First-principles data

Crystal; Space group; System; Theory; Cell volume per atom [Å^3/atom]; measured
Li2AgSn; F-43m, no. 216; pressure: 5 GPa; PET-MAD-S 1.6 (machine-learned potential); 16.1; Li2AgSn (F-43m) at ambient pressure: volume = 17.58 Å³/atom (diffraction)
InNaO; P4/mmm; -; MACE-MPA-0 (machine-learned potential); 16.7; -
LuAl3O6; R3, no. 146; (11-20) in-plane biaxial strain of +2.25%; SevenNet-l3i5 (machine-learned potential); 10.0; -
CoAu2AgSn4; P2/m, no. 10; uniaxial strain ∥ [010]: -1%; PBEsol; 20.6; -